WC run on trigonal Pb5 S3 Te3 Zn1 (P3m1) finished: E_f = -0.4 eV/atom
PET-MAD-S 1.6 (machine-learned potential) run on trigonal diniobium carbide (P-3m1) finished: E_f = -0.6 eV/atom [experiment: Nb2C (phase not stated): formation enthalpy -45.4 kcal/mol (298 K)]
HSE06+D3 run on triclinic Al2 C6 Cl10 N2 S4 (P-1) finished: unit-cell edge length a = 7.229 angstrom, b = 7.343 angstrom, cell length c = 11.37 angstrom, ρ = 1.910 g/cm^3, ⟨d_NN⟩ = 1.758 angstrom, minimum first-shell coordination distance d_min of Cl = 1.677 angstrom [experiment: a = 7.202, b = 7.229, c = 11.284 Å (293 K, X-ray diffraction, on the paper's own axes)]
HSE run on triclinic As2 Ru2 Se1 Te1 (P-1), 6 GPa finished: atomic volume = 18 Å3/atom